DFT results

Ga3N2Bi (No. 119) | PET-OMAD-S (machine-learned potential) (remark: without LO-TO splitting) | ω_max(Γ): 636 cm-1
In2ClI (No. 38) | LDA (VWN) | m_e*: 0.24 m_0
LuScF6 (No. 164) | SevenNet-l3i5+D3(BJ) (machine-learned potential) | volume per atom: 13 Å^3/atom
GaZnInO4 (R3m), at 7.5 GPa | PBEsol | calculated bandgap: 1.3 eV; vs experimental value: GaZnInO4 (R-3m) at ambient pressure: band gap 3.5 eV (single crystal)
Co3Ni3Cd2N2 (No. 99) | PET-OMat-S (machine-learned potential) | volume per atom: 11 Å^3/atom
HfGeO4 (No. 119) | PBE (remark: doubtful) | volume per atom: 13 Å^3/atom; vs experimental value: HfGeO4 (I41/a): volume 10.34 Å³/atom (diffraction)
SnO2 (No. 15) | WC (remark: doubtful: it includes the strain energy of another functional's geometry) | formation energy per atom: -1.4 eV atom⁻¹; vs experimental value: SnO2 (P42/mnm): formation enthalpy -577.6 kJ/mol (298 K)
Sn2S3Se (Pmc21), +1.2% uniaxial strain along [010] | PBE+D3(BJ) | unit-cell edge length a: 3.700 Å | cell parameter along the b axis: 6.491 Å | unit cell dimension c: 11.78 Å | mass per unit volume: 4.845 g/cm3 | avg. NN distance r_NN: 2.610 Å | shortest S nearest-neighbour distance: 2.587 Å
Cr3MnSi4 (R3), +1.6% biaxial strain in the (0001) plane | PBEsol (remark: doubtful) | magnetic moment per atom: 0.3 μ_B/atom
wurtzite GaN | PET-OMat-S (machine-learned potential) | volume per atom: 12 Å^3/atom; vs experimental value: volume 11.52 Å³/atom (diffraction)
Pb2TiSnO6 (No. 123) | PBE | unit-cell edge length a: 4.058 Å | unit cell dimension c: 8.055 Å | mass per unit volume: 8.475 g/cm3 | avg. NN distance r_NN: 2.155 Å
BaSrTi2O6 (Amm2), +1% uniaxial strain along [100], other dimensions held | rigid-ion Morse (force field) (remark: doubtful) | strain energy E_s: 0.916 meV atom⁻¹ | tension-positive uniaxial stress: 2.282 GPa